First-principles data

| formula | symmetry | case | functional | remark | result | expt. |
|---|---|---|---|---|---|---|
| Sr2MnO3 | Immm | -0.5% uniaxial strain along [010] | MS1 | - | magnetic moment 0.53 Bohr magnetons per atom | - |
| Na2InGaH4 | Amm2 | - | r2SCAN | - | volume per atom 16.1 Å³ per atom | - |
| ZnMoO4 | No. 14 | biaxial ε_∥ = -1.5%, (001) plane | r2SCAN | - | volume per atom 25.8 Å³ per atom | unstrained ZnMoO4 (P-1): volume = 14.27 Å³/atom (diffraction) |
| SrCa2NSb | No. 123 | - | LDA | - | ΔE_f -1.21 eV per atom | - |
| Cs2K2NaLi3Te4 | No. 42 | - | r2SCAN | - | ΔE_f -1.23 eV per atom | - |
| Au4H4SeS3 | No. 8 | biaxial ε_∥ = -2.4%, (100) plane | r2SCAN-L | - | computed min. direct gap 1.587 eV | - |
| RbKBaSnI6 | No. 146 | - | rev-vdW-DF2 | - | orientationally averaged effective hole mass (harmonic average) 1.609 m_0; ΔH_mix relative to K2BaSnI6 (R3) and Rb2BaSnI6 (R3) 1.974 meV per atom | - |
| Sc3AlN4 | No. 139 | biaxial ε_∥ = +0.5%, (001) plane | mBEEF | - | computed band gap 0.94 eV | - |
| VNi5 | P-62m | - | HSE06 | - | minimum optical phonon frequency ω_min at the Γ point (imaginary modes negative) 141.2 cm-1 | - |
| SrOsRuO6 | No. 149 | - | HISS | - | ΔH_mix relative to SrRu2O6 (P-31m) and SrOs2O6 (P-31m) -79.67 meV per atom | - |
| TiPtAuCu | I-4m2 | - | r2SCAN | doubtful | electron-phonon resistivity at 300 K 40.8 uOhm cm | - |
| AsSeCl | P3m1 | -1.5% biaxial strain in the (0001) plane | vdW-DF-C09 | without LO-TO splitting | top zone-centre optical mode 291 cm-1 | - |
| KRbLaYS4 | No. 10 | - | HSE06 | - | computed band gap 3.37 eV | - |
| HgZn7Se8 | No. 156 | - | r2SCAN | doubtful | lattice thermal conductivity κ_L along c at 300 K 0.906 W m-1 K-1 | - |
| Ba3Sr4O7 | Immm | -3.6% uniaxial strain along [001], other dimensions held | r2SCAN | - | energy relative to the unstrained structure 11.73 meV per atom; stress along the uniaxial loading direction (positive for tension) -5.692 GPa | - |
| Be3ZnTe4 | No. 215 | - | r2SCAN | - | ε(0) 8.8 | - |
| In2Al2GaP4As | No. 44 | - | r2SCAN | - | mean electronic dielectric constant ε_∞ 8.949; directionally averaged long-wavelength refractive index 2.991 | - |
| Cu2HgSnSe2Te2 | No. 42 | +1% [010] uniaxial strain, lateral dimensions fixed | optB88-vdW | - | average DOS within approximately ±0.2 eV of the Fermi level 0.145 states/eV per atom; energy relative to the unstrained structure 0.670 meV per atom; stress along the uniaxial loading direction (positive for tension) 0.671 GPa | - |
| HfTiNbN3 | No. 107 | - | MACE-MPA-0 (machine-learned potential) | - | volume per atom 10.9 Å³ per atom | - |
| GaAuBi2 | No. 160 | - | SevenNet-l3i5 (machine-learned potential) | - | bulk modulus B 41 GPa | - |
| Sr2As2O2Se3 | C2/m | - | r2SCAN+D3(BJ) | doubtful: it includes the strain energy of another functional's geometry | ΔE_f -1.61 eV per atom | - |
| CaInAlGe2 | No. 156 | - | r2SCAN | - | volume per atom 23.4 Å³ per atom | - |
| ReMn2Ga | No. 225 | - | r2SCAN+rVV10 | doubtful: the cells may be in different spin or electronic states, so their differences needn't come from the stated change | average DOS within approximately ±0.2 eV of the Fermi level 0.515 states/eV per atom; Fermi velocity averaged over the Fermi surface 2.734 10⁵ m/s | - |
| BaCuZnAl | No. 160 | - | PBEsol | - | θ_D from elastic constants 245.6 K | - |